DFT results

According to LDA, O3 Y2 (P6₃/mmc) has a calculated E_gap of 3.36 eV. In the lab, O3 Y2 (bixbyite, Ia-3) shows a band gap of 5.5 eV.
At the HSE03 level, B2 Co1 Ir2 Sc1 (Cccm) (+1% biaxial strain in the (010) plane) shows a calculated E_gap of 0.00 eV.
According to TPSSh, Au2 C2 N2 O1 S1 (Pm) (+3% biaxial strain in the (001) plane, other dimensions held) has a calculated E_gap of 2.79 eV.
According to r2SCAN, BeCd2S3 (Cmc21) has a calculated E_gap of 2.52 eV.
According to r²SCAN+SOC, LaY3Sb2Se2 (Pm) has a calculated E_gap of 0.00 eV.
According to PBEsol, Mg3 Pd1 Zn2 (P4/mmm) has a calculated E_gap of 0.00 eV.
At the HSE06 level, Cr1 Na1 S4 Ti1 (Cm) (at 10 GPa) shows a calculated E_gap of 0.89 eV.
According to HISS+SOC, As2 Bi6 La3 Sb1 (C2/m) has a calculated E_gap of 0.00 eV.
According to HSE06, Ge3 Pb1 Si3 Sn1 (Pm) has a calculated E_gap of 0.25 eV.
According to HSE06, CsNa2F3 (Immm) has a calculated E_gap of 7.78 eV.
According to LDA, C1 Ge2 Si1 (Pmm2) (+3% biaxial strain in the (001) plane) has a calculated E_gap of 0.00 eV.
According to HSE06, Ga1 Mg1 Sc1 Zn1 (Pmmm) has a calculated E_gap of 0.00 eV.
At the HISS level, Al2 Ga2 La1 (I4/mmm) shows a calculated E_gap of 0.00 eV.
According to HSE06, ordered Ba₀.₅Sr₀.₅Ge₂P₂ (P2/m) has a calculated E_gap of 0.00 eV.
According to r2SCAN, Ge1 Pb4 S4 Se1 (R3m) has a calculated E_gap of 0.68 eV.
At the HSE06 level, S3 Se2 Te1 Zr3 (P3m1) shows a calculated E_gap of 0.00 eV.